We ran PET-OMat-S (machine-learned potential) on SnNi2La2 (Immm) and found that its energy of formation is -0.54 eV per atom. In experiments on AlPS4 (P222), the volume is 23.99 Å³/atom (diffraction). We ran r²SCAN+D3(BJ) on aluminum thiophosphate (AlPS4) (I-4) and found that its volume is 21.9 Å³ per atom. We ran r²SCAN on AlRu7 (P-6m2) and found that its resistivity from phonons at 300 K (in the basal plane) is 10.13 μΩ cm, its resistivity from phonons at 300 K (along c) is 27.68 μΩ cm, its electron-phonon coupling constant λ is 0.473 and its electrons' mean free path at 300 K is 7.130 nm. As measured, Cu3PSe4 (Pmn21) has a volume of 20.39 Å³/atom (diffraction). When Cu3PSe4 (P-43m) is calculated with GGA-PBEsol, the volume is 20.1 Å³ per atom. We ran GGA-PBEsol on scheelite-type bismuth arsenate and found that its lowest optical phonon at the zone centre (negative if imaginary) is 79.63 cm⁻¹. When AgZr2Mg2 (I4/mmm) is calculated with GGA-PBEsol, the lowest optical phonon at the zone centre (negative if imaginary) is 75.93 cm⁻¹. We ran PBEsol+SOC on CuCaTeF (P4/nmm) (biaxial ε∥ = -1.5%, (001) plane) and found that its energy relative to the unstrained cell is 2.572 meV/atom and its mean in-plane stress, positive in tension is -1.537 GPa. We ran PBEsol+D3(BJ) on NaRbH2Cl4 (I422) (remark: doubtful) and found that its hole mass (harmonic mean over directions) is 1.188 m_e. We ran PET-OMat-S (machine-learned potential) on ordered Mo0.75W0.25N (P-6m2) (remark: without LO-TO splitting) and found that its top optical phonon is 602 cm⁻¹. When PtPdRuTi (Pmmm) is calculated with BEEF-vdW, the density of states within about 0.2 eV of the Fermi level is 0.952 states/eV per atom and the mean Fermi velocity is 3.319 10⁵ m/s. When Cu2SiO3 (Cmc21) (-0.8% biaxial strain in the (100) plane) is calculated with rVV10, the lowest optical phonon at the zone centre (negative if imaginary) is 58.37 cm⁻¹. We ran PET-OMat-S (machine-learned potential) on CuPd2Ta (I4/mmm) and found that its volume is 14.9 Å³ per atom. When SnCu (P63/mmc) is measured, the volume is 19.33 Å³/atom (diffraction). We ran r²SCAN on NiAs-type SnCu (P63/mmc) and found that its volume is 18.6 Å³ per atom. We ran MACE-MPA-0 (machine-learned potential) on Mg3BeTe4 (I-42m) and found that its lowest optical phonon at the zone centre (negative if imaginary) is 60.71 cm⁻¹. When Al3CdRu2 (Cmmm) is calculated with GGA-PBEsol, the energy of formation is -0.39 eV per atom. We ran r²SCAN on Ba4SeS2Te (Pmmm) (under uniaxial strain of +1% in the [001] direction) and found that its volume is 37.1 Å³ per atom. We ran r²SCAN+D4 on MgZnSi (F-43m) and found that its volume is 18.3 Å³ per atom. We ran r²SCAN+D3(BJ)-ATM on HgAgPTe4 (Pc) (remark: doubtful: it includes the strain energy of another functional's geometry) and found that its energy of formation is -0.01 eV per atom. We ran r²SCAN on Zn2CdMgTe4 (I-42m) and found that its lowest optical phonon at the zone centre (negative if imaginary) is 48.83 cm⁻¹, its mean lattice thermal conductivity at 300 K is 6.649 W/(m K), its lattice thermal conductivity across the c axis at 300 K is 6.848 W/(m K), its lattice thermal conductivity along the c axis at 300 K is 6.250 W/(m K) and its mean lattice thermal conductivity at 300 K with a single isotope of each element is 6.827 W/(m K). When CdTlFI2 (P21/m) is calculated with rVV10, the shear modulus (Hill average) is 6.10 GPa, the Young's modulus (Hill average) is 16.40 GPa and the Poisson's ratio (Hill average) is 0.344. We ran GGA-PBEsol on TaZrZn (Cmme) (remark: without LO-TO splitting) and found that its top optical phonon is 199 cm⁻¹. When BiNiPd (P-62m) is calculated with r²SCAN (remark: doubtful), the density of states within about 0.2 eV of the Fermi level is 0.447 states/eV per atom. When VMo3 (Cmcm) is calculated with vdW-DF-C09, the density of states within about 0.2 eV of the Fermi level is 0.561 states/eV per atom. When Ga2In3As2P3 (R3m) is calculated with SevenNet-0 (machine-learned potential), the volume is 25.4 Å³ per atom. When Sb2S3 (Pnma) is measured, the smallest direct gap is 1.72 eV (single crystal, optical absorption). We ran optB88-vdW on antimony trisulfide (Sb2S3) (Pmn21) and found that its computed smallest direct gap is 1.395 eV. When CsRb2ReO4 (I-4) (+1.6% biaxial strain in the (001) plane) is calculated with r²SCAN, the volume is 22.2 Å³ per atom. When InRbS2 (I-4m2) is calculated with PET-OMAD-S (machine-learned potential), the lowest optical phonon at the zone centre (negative if imaginary) is 63.21 cm⁻¹, the mean lattice thermal conductivity at 300 K is 2.207 W/(m K), the lattice thermal conductivity across the c axis at 300 K is 2.728 W/(m K), the lattice thermal conductivity along the c axis at 300 K is 1.166 W/(m K) and the mean lattice thermal conductivity at 300 K with a single isotope of each element is 2.222 W/(m K). We ran GFN1-xTB (tight binding) on B4P3N (Imm2) (biaxial ε∥ = +3%, (010) plane) and found that its lowest optical phonon at the zone centre (negative if imaginary) is -159.6 cm⁻¹. When Al4PSb3 (P-4m2) is calculated with GGA-PBEsol, the volume is 26.7 Å³ per atom. When ScMoFe4 (F-43m) is calculated with PET-OMat-S (machine-learned potential), the energy of formation is -0.06 eV per atom. When Be2CdZn2Se5 (R3m) is calculated with r²SCAN, the lowest optical phonon at the zone centre (negative if imaginary) is 34.21 cm⁻¹, the mean electronic relative permittivity is 6.116 and the long-wavelength refractive index (mean over directions) is 2.473. When Al6P2AsSb3 (P3m1) is calculated with GGA-PBEsol, the computed smallest direct gap is 0.205 eV.